First-principles data

According to PBE+D3(BJ), trigonal In3GaSe3S (space group P3m1) (+1.2% biaxial strain in the (0001) plane) has a volume of 28 Å³/atom.

As measured, InP (F-43m) has a volume of 25.03 Å³/atom (diffraction). According to GFN1-xTB (tight binding), WZ InP has a volume of 27 Å³/atom.

At the DFT (PBEsol) level, In5N2P2As (space group I-4m2) (+1% biaxial strain in the (001) plane) shows a volume of 22 Å³/atom.

Measurements on CrSe (P63/mmc) find a volume of 17.69 Å³/atom (diffraction). According to DFT (PBEsol), CrSe (space group F-43m) has a volume of 23 Å³/atom.

According to PBEsol+D3, Ga3AlN4 (space group P3m1) (+1.6% uniaxial strain along [0001]) has a volume of 11 Å³/atom.

At the r2SCAN meta-GGA level, rhombohedral Ti2SiN (space group R-3m) (+1.5% biaxial strain in the (11-20) plane) shows a volume of 13 Å³/atom.

According to MACE-MPA-0 (machine-learned potential), TiGeO4 (space group Pnc2) has a volume of 10 Å³/atom.

At the MACE-MPA-0 (machine-learned potential) level, ZrTiN2 (space group P4/mmm) (+1.5% biaxial strain in the (100) plane) shows a volume of 11 Å³/atom.